First-principles data

When Sn3PtSe8 in P-3m1 is calculated with rev-vdW-DF2, the calculated E_g is 0.00 eV.

When WSnS4 in P-6m2 (+1.2% biaxial strain in the (0001) plane) is calculated with HSE, the calculated E_g is 0.48 eV.

We ran GW (G0W0@LDA) on HfPtS₄ in P2/m (+2.4% biaxial (100) strain at constant perpendicular cell length) (remark: doubtful: the step to a band edge, which was taken from another method's bands, may not hold here) and found that its calculated E_g is 1.36 eV.

We ran PBE+D3 on K₂Hg₂BiSb in P6̄m2 (external pressure of 3 GPa) (remark: doubtful: it relaxed to a cell whose proportions differ from the given one's by over 8%) and found that its calculated E_g is 0.00 eV.

We ran GGA-PBE on Ag₂PbGeS₄ in I4̄ and found that its calculated E_g is 1.04 eV. Measurements on Ag2PbGeS4 (orthorhombic, Ama2) find a band gap of 1.68 eV.

We ran rev-vdW-DF2 on WNbSe₂Te₂ in P3m1 and found that its calculated E_g is 0.00 eV.

We ran AM05 on InSbSe₂ in P3m1 (lattice parameters set to AuSbSe₂ values) and found that its calculated E_g is 0.00 eV.

We ran rev-vdW-DF2 on Ga₃Al₃N₄P₂ in Cm ((001) biaxial strain, ε = -2.4%) and found that its calculated E_g is 0.00 eV.

When HfVO₄ in P2₁ (moments aligned ferromagnetically) is calculated with HSE (remark: doubtful: the step to a band edge, which was taken from another method's bands, may not hold here), the calculated E_g is 1.69 eV.

We ran GW (G0W0@PBE) on InAlO₃ in P6₃/mmc and found that its calculated E_g is 4.08 eV.

We ran rev-vdW-DF2 on Sn₂Zr₂SSe₇ in P3m1 and found that its calculated E_g is 0.32 eV.

We ran GGA-PBEsol on ordered Ga₀.₅In₀.₅N in P3m1 and found that its calculated E_g is 0.21 eV. In the lab, Ga0.5In0.5N (alloy, wurtzite, P63mc) shows a band gap of 1.75 eV (film, 295 K, optical absorption).

When α-GeSe in Pnma (-4.5% uniaxial strain along [001], other dimensions held) is calculated with PBE0@PBE, the calculated E_g is 1.27 eV. In the lab, unstrained GeSe (orthorhombic, Pnma) shows a band gap of 1.16 eV.

When a sheet of TaWS2Se2 (+0.5% biaxial strain in its plane) is calculated with GGA-PBE, the calculated E_g is 0.00 eV.

We ran HSE06@PBE on Ga₂AlN₃ in P3m1 (external pressure of 3 GPa) and found that its calculated E_g is 3.56 eV. When Ga2AlN3 (alloy, P63mc) is measured, the band gap is 4.09 eV (film, photoluminescence peak).

When HfRhGe in P6̄2m (-3% biaxial (0001) strain at constant perpendicular cell length) is calculated with GGA-PBEsol, the calculated E_g is 0.00 eV.

We ran GGA-PBEsol on half-Heusler MgCuSb (+1.5% biaxial (001) strain at constant perpendicular cell length) and found that its calculated E_g is 0.00 eV.

We ran LDA on Ag3In in Cmmm and found that its calculated E_g is 0.00 eV.

When VMoN₂ in P3̄m1 ((0001) biaxial strain, ε = +1.2%) is calculated with revTPSS, the calculated E_g is 0.00 eV.

We ran r²SCAN+D3(BJ) on GaSb (gallium antimonide) in Cmcm (lattice parameters set to InSb values) and found that its calculated E_g is 0.00 eV. When unstrained GaSb (zincblende, F-43m) is measured, the band gap is 0.67 eV (300 K).

When TiSi₂O₆ in C222 is calculated with r²SCAN+rVV10, the calculated E_g is 4.57 eV.

When ordered Ga₀.₅Al₀.₅N in P3m1 ((0001) biaxial strain, ε = +1%) is calculated with GGA-PBE, the calculated E_g is 2.24 eV.

When HfSn₃Te₈ in R3̄m is calculated with r²SCAN, the calculated E_g is 0.00 eV.

When SrPbNd₄O₈ in Amm2 (+3% biaxial (010) strain at constant perpendicular cell length) is calculated with HSE, the calculated E_g is 4.21 eV.